Calculated properties

crystal & symmetry & system & method & remark & result & experimental value \\
\hline
CdLiCsO$_2$ & C2/m & - & DFT-r2SCAN & - & directionally averaged hole effective mass (harmonic mean) 1.656 mₑ & - \\
SiSn & P6$_3$mc & - & GFN1-xTB (tight binding) & - & V/N 27.5 Å³ per atom & - \\
Ca3MnC4 & C2/m & - & DFT-r2SCAN & without LO-TO splitting & maximum zone-center phonon frequency (no LO-TO splitting) 1529 cm-1 & - \\
Cd$_4$Ca$_4$SiGe$_3$ & I4mm & - & r2SCAN+D3(BJ)-ATM & doubtful & DOS within ~0.4 eV of E$_F$ 0.181 states/eV per atom & - \\
LaMo2C2 & I4/mmm & - & MACE-MPA-0 (machine-learned potential) & doubtful: it relaxed to a cell whose proportions differ from the given one's by over 8% & V/N 15.9 Å³ per atom & - \\
CaSrCl$_4$ & Cmmm & - & DFT-r2SCAN & - & formation energy per atom -2.77 eV/atom & - \\
Ir$_3$NbSi$_4$ & R3 & - & DFT-PBEsol & - & single-crystal elastic constant C33 245.3 GPa; single-crystal elastic constant C44 59.78 GPa; Poisson's ratio (Hill) 0.322; longitudinal wave velocity of the polycrystalline aggregate 4.315 km s⁻¹; v$_t$ (polycrystal) 2.212 km s⁻¹; elastic-constant Debye temperature T$_D$ 305.9 K & - \\
Al$_2$GaInP$_2$Sb$_2$ & P2 & - & PBEsol+D3(BJ)+SOC & - & Hill shear modulus 32.60 GPa; Young's modulus E in the Hill approximation 84.19 GPa; frequency of the highest optical mode at Γ in the computed cell 394.7 cm-1; energy of mixing ΔE$_{mix}$ (reference states: InAlPSb and GaAlPSb, both in space group P2221) 5.422 meV per atom; Poisson's ratio (Hill) 0.291; Vickers hardness (empirical model) 4.922 GPa & - \\
PdCs$_2$H$_6$ & Fm-3m & - & PET-OMAD-S (machine-learned potential) & - & lowest optical-branch frequency at the BZ center (negative for an imaginary mode) 57.79 cm-1 & - \\
TiZr$_2$S$_3$H$_3$Cl$_3$ & Cm & - & r2SCAN+D3(BJ)-ATM & - & V/N 16.3 Å³ per atom & - \\
PbZnAg$_2$Te$_4$ & I-42m & P = 1 GPa & DFT-r2SCAN & - & a-axis lattice constant 6.333 angstrom; lattice parameter c 12.88 angstrom; calculated density 6.422 g/cm³; average nearest-neighbor distance ⟨d$_{NN}$⟩ 2.701 angstrom; minimum first-shell distance around Ag 2.743 angstrom; longest Ag–neighbour distance in the first coordination sphere 2.743 angstrom & - \\
Al$_2$PtTi & Fm-3m & - & DFT-r2SCAN & - & V/N 14.9 Å³ per atom & - \\
WTa$_5$CN$_5$ & P3m1 & - & DFT-r2SCAN & - & room-temperature resistivity 55.8 μΩ cm & - \\
Ru$_2$TiZrN$_4$ & Pmmm & - & DFT-PBEsol & - & lowest optical-branch frequency at the BZ center (negative for an imaginary mode) -192.5 cm-1 & - \\
Bi$_2$TmO$_4$I & P4/mmm & - & DFT-PBEsol & - & formation energy per atom -1.89 eV/atom & - \\
Fe3Ge & Pm-3m & - & BEEF-vdW & - & V/N 12.2 Å³ per atom & Fe3Ge (P63/mmc): volume 12.21 Å³/atom (diffraction) \\
AuSi$_2$P$_3$ & Imm2 & - & DFT-r2SCAN & without LO-TO splitting & maximum zone-center phonon frequency (no LO-TO splitting) 524 cm-1 & - \\
Ag$_2$CdVTe$_4$ & I$\bar{4}$2m, No. 121 & -0.5% uniaxial strain along [001] & HISS & doubtful: it relaxed to a cell whose proportions differ from the given one's by over 8% & net spin moment 0.13 Bohr magnetons per atom & - \\
In$_3$LiSb$_2$Te$_2$ & P-4m2 & - & DFT-PBEsol & - & lowest optical-branch frequency at the BZ center (negative for an imaginary mode) 31.65 cm-1 & - \\
CdZnAg$_2$Au$_4$ & I4/mmm & +2% axial strain in the [110] direction & DFT-PBEsol & - & DOS within ~0.2 eV of E$_F$ 0.291 states/eV per atom; elastic strain energy 0.632 meV per atom; uniaxial stress σ (positive in tension) 0.681 GPa & - \\
CuBC$_4$N$_4$ & P-43m & -4.5% axial strain in the [001] direction & HSEsol & - & calculated minimum direct band gap 4.951 eV; elastic strain energy 1.412 meV per atom; uniaxial stress σ (positive in tension) -0.609 GPa & - \\
SrGa2H2 & P-3m1 & - & PET-OMAD-S (machine-learned potential) & - & K$_0$ 46 GPa & - \\
Pb$_5$Sn$_2$Si & R3m & - & DFT-PBEsol & - & calculated density 7.361 g/cm³; average nearest-neighbor distance ⟨d$_{NN}$⟩ 2.826 angstrom; a-axis lattice constant 4.692 angstrom; lattice parameter c 46.19 angstrom; mean Si–neighbor distance (4 nearest neighbors) 2.766 angstrom; mean Pb–neighbor distance (4 nearest neighbors) 2.899 angstrom & - \\
In$_4$Sb$_3$P & Cm & - & DFT-PBEsol & - & formation energy per atom -0.06 eV/atom & - \\
Zn$_2$Mg$_3$Cu & Amm2 & - & SevenNet-0 (machine-learned potential) & - & V/N 18.1 Å³ per atom & - \\
Ga$_3$NiCo$_2$ & P4/mmm & - & DFT-HSE06 & - & V/N 11.6 Å³ per atom & - \\
Cs$_2$CN$_2$ & C2/m & - & DFT-r2SCAN & doubtful & directionally averaged hole effective mass (harmonic mean) 1.892 mₑ & - \\
LuCuO2 & P63/mmc & - & PBEsol+U+D3 & - & V/N 14.3 Å³ per atom & - \\
ZnMg$_3$Cd$_2$S$_2$Se$_4$ & P1 & - & PET-MAD-S 1.6+D3(BJ) (machine-learned potential) & - & v$_t$ (polycrystal) 2.139 km s⁻¹; elastic-constant Debye temperature T$_D$ 245.4 K & - \\
ZnRhSr & P-6m2 & - & AM05 & - & calculated band gap 0.00 eV & - \\
ZnCdMgSe$_3$ & Cm & - & r2SCAN+D3(BJ) & - & calculated minimum direct band gap 1.976 eV & - \\
ZnCd$_2$MgSe$_4$ & P3m1 & - & DFT-PBEsol & - & formation energy per atom -0.74 eV/atom & - \\